Cs4SrSn3Se9 (R3): calculated and measured properties

Lattice constant c
- calculated, r²SCAN: 9.815 Å
- experiment: 9.685 Å (293 K, diffraction)

Volume
- calculated, PBE: 37.62 Å³/atom
- calculated, r2SCAN+rVV10: 34.91 Å³/atom
- calculated, r²SCAN: 36.32 Å³/atom
- experiment: 34.71 Å³/atom (293 K, diffraction)

Lattice constant a
- calculated, r²SCAN: 14.76 Å
- experiment: 14.528 Å (293 K, diffraction)